Computed values

When NaAuTe [P2₁/m] is calculated with r2SCAN+rVV10 (remark: without LO-TO splitting), the highest optical phonon frequency at Γ is 194 cm^-1.

When CsSn5 [P6/mmm] is calculated with PBEsol, the enthalpy of formation is -0.14 eV atom⁻¹.

When CuZnSb [F-43m] is calculated with r2SCAN with the coupling to phonons, the r2SCAN Sommerfeld coefficient is 2.56 mJ/(mol K²).

We ran r2SCAN+U on copper(I) chromite (CuCrO₂) [I4₁/amd] and found that its theoretical density is 6.04 g/cm3 and its decomposition energy (negative if stable) is 251 meV/atom.

We ran r2SCAN on half-Heusler VRuSb [F4̄3m] and found that its enthalpy of formation is -0.32 eV atom⁻¹.

We ran r2SCAN on CsBaSb [P6₃/mmc] and found that its mean effective mass m* of the heavier charge carrier is 0.33 m_0.

We ran PBE, for the best-conducting or the mean polarisation on BaPt₂ [Fd3̄m] (wavelength: 633, thickness: 10) and found that its lowest plasmon excitation energy (polarization-averaged or polarized along the best-conducting direction) is 11.10 eV.

We ran r2SCAN on Na₅NbO₅ [C2/c] and found that its V/N is 13.9 Å^3/atom. In experiments on it, the volume is 13.87 Å³/atom (diffraction).